Simulation summary

According to DFT (r2SCAN), Li$_{6}$SrIn [R$\bar{3}$m, rhombohedral] has a highest Γ-point phonon frequency without LO–TO splitting of 351 cm^-1, a lowest optic-mode frequency ω$_{opt}$,min of 52 cm^-1 and a Sr vibrational wavenumber (in phase with its own images) of 61 cm^-1. At the DFT (r2SCAN) level, BaPd2As4 [I4/mmm] shows a highest Γ-point phonon frequency without LO–TO splitting of 261 cm^-1, a lowest optic-mode frequency ω$_{opt}$,min of 44 cm^-1 and a Ba vibrational wavenumber (in phase with its own images) of 61 cm^-1. At the DFT (r2SCAN) level, Li2OsSi [R-3m] shows a highest Γ-point phonon frequency without LO–TO splitting of 559 cm^-1, a lowest optic-mode frequency ω$_{opt}$,min of 91 cm^-1 and a root-mean-square vibrational frequency of 336 cm^-1. According to r2SCAN+rVV10, BaAuTl$_{3}$ [I4mm, tetragonal] has a highest Γ-point phonon frequency without LO–TO splitting of 121 cm^-1, a lowest optic-mode frequency ω$_{opt}$,min of 24 cm^-1 and a Ba vibrational wavenumber (in phase with its own images) of 63 cm^-1. At the DFT (r2SCAN) level, Y2Pb5Sn [Pmmm] shows a highest Γ-point phonon frequency without LO–TO splitting of 133 cm^-1, a lowest optic-mode frequency ω$_{opt}$,min of 35 cm^-1 and an Y vibrational wavenumber (in phase with its own images) of 98 cm^-1. According to DFT (r2SCAN), LaRu$_{2}$P$_{2}$ [I4/mmm, tetragonal] has a highest Γ-point phonon frequency without LO–TO splitting of 395 cm^-1, a lowest optic-mode frequency ω$_{opt}$,min of 88 cm^-1 and a root-mean-square vibrational frequency of 247 cm^-1. At the DFT (r2SCAN) level, delta-TiN shows a highest Γ-point phonon frequency without LO–TO splitting of 523 cm^-1, a lowest optic-mode frequency ω$_{opt}$,min of 523 cm^-1 and a root-mean-square vibrational frequency of 370 cm^-1. At the r2SCAN+rVV10 level, Bi2Br3Cl3 [P-31m] shows a highest Γ-point phonon frequency without LO–TO splitting of 243 cm^-1, a phonon frequency ω of the strongest Raman-active mode with 120 < ω < 400 cm⁻¹ of 173 cm^-1, a Raman scattering efficiency of the strongest peak in the 120–400 cm⁻¹ range of 742.5 10⁻⁹ per cm and steradian, a differential Raman cross-section per unit volume summed over all non-LO lines between 120 and 400 cm⁻¹ of 1413.7 10⁻⁹ per cm and steradian and a peak area of the strongest Raman mode in the 120–400 cm⁻¹ region normalized to the area of the entire spectrum of 35 %. At the DFT (r2SCAN) level, CsNbO$_{3}$ [Pbcm, orthorhombic] shows a highest Γ-point phonon frequency without LO–TO splitting of 914 cm^-1, a phonon frequency ω of the strongest Raman-active mode with 120 < ω < 400 cm⁻¹ of 188 cm^-1, a Raman scattering efficiency of the strongest peak in the 120–400 cm⁻¹ range of 83.6 10⁻⁹ per cm and steradian, a differential Raman cross-section per unit volume summed over all non-LO lines between 120 and 400 cm⁻¹ of 235.5 10⁻⁹ per cm and steradian and a peak area of the strongest Raman mode in the 120–400 cm⁻¹ region normalized to the area of the entire spectrum of 16 %. According to r2SCAN+rVV10, RbClF6 [R-3] has a highest Γ-point phonon frequency without LO–TO splitting of 573 cm^-1, a phonon frequency ω of the strongest Raman-active mode with 120 < ω < 400 cm⁻¹ of 373 cm^-1, a Raman scattering efficiency of the strongest peak in the 120–400 cm⁻¹ range of 323.1 10⁻⁹ per cm and steradian, a differential Raman cross-section per unit volume summed over all non-LO lines between 120 and 400 cm⁻¹ of 453.6 10⁻⁹ per cm and steradian and a peak area of the strongest Raman mode in the 120–400 cm⁻¹ region normalized to the area of the entire spectrum of 49 %. At the r2SCAN+rVV10 level, demicheleite-(Cl) (BiSCl) shows a highest Γ-point phonon frequency without LO–TO splitting of 304 cm^-1, a position of the strongest Raman peak of 289 cm^-1, an absolute Raman efficiency of the dominant line at wavenumbers greater than 50 cm⁻¹ of 2460.2 10⁻⁹ per cm and steradian, a total Raman efficiency S$_{tot}$ for shifts above 50 cm⁻¹ without LO lines of 8794.3 10⁻⁹ per cm and steradian and a contribution of the strongest Raman mode to the total peak area above 50 cm⁻¹ (without longitudinal optical modes) of 28 %. According to r2SCAN+rVV10, K2TaO2(PO4) [Pnma] (window: 120 400) has a highest Γ-point phonon frequency without LO–TO splitting of 1212 cm^-1. At the DFT (r2SCAN) level, Ta3AlC2 [P63/mmc] shows a highest Γ-point phonon frequency without LO–TO splitting of 699 cm^-1, a lowest optic-mode frequency ω$_{opt}$,min of 50 cm^-1 and a root-mean-square vibrational frequency of 391 cm^-1. According to DFT (r2SCAN), Ba(N3)I [P21/m] has a highest Γ-point phonon frequency without LO–TO splitting of 2123 cm^-1, a phonon frequency ω of the strongest Raman-active mode with 120 < ω < 400 cm⁻¹ of 181 cm^-1, a Raman scattering efficiency of the strongest peak in the 120–400 cm⁻¹ range of 275.4 10⁻⁹ per cm and steradian, a differential Raman cross-section per unit volume summed over all non-LO lines between 120 and 400 cm⁻¹ of 572.0 10⁻⁹ per cm and steradian and a Raman peak area ratio A(strongest, 120–400 cm⁻¹)/A(total above 50 cm⁻¹) for non-LO modes of 31 %. According to DFT (r2SCAN), CaIrGe3 [I4mm] has a highest Γ-point phonon frequency without LO–TO splitting of 251 cm^-1, a lowest optic-mode frequency ω$_{opt}$,min of 96 cm^-1 and a Ca vibrational wavenumber (in phase with its own images) of 141 cm^-1. According to DFT (r2SCAN), tetragonal Sr$_{2}$MgWO$_{6}$ has a highest Γ-point phonon frequency without LO–TO splitting of 853 cm^-1, a phonon frequency ω of the strongest Raman-active mode with 120 < ω < 400 cm⁻¹ of 137 cm^-1, a Raman scattering efficiency of the strongest peak in the 120–400 cm⁻¹ range of 78.8 10⁻⁹ per cm and steradian, a differential Raman cross-section per unit volume summed over all non-LO lines between 120 and 400 cm⁻¹ of 117.5 10⁻⁹ per cm and steradian and a peak area of the strongest Raman mode in the 120–400 cm⁻¹ region normalized to the area of the entire spectrum of 13 %. When it is measured, the highest zone-centre phonon is 857 cm⁻¹ (powder, Raman).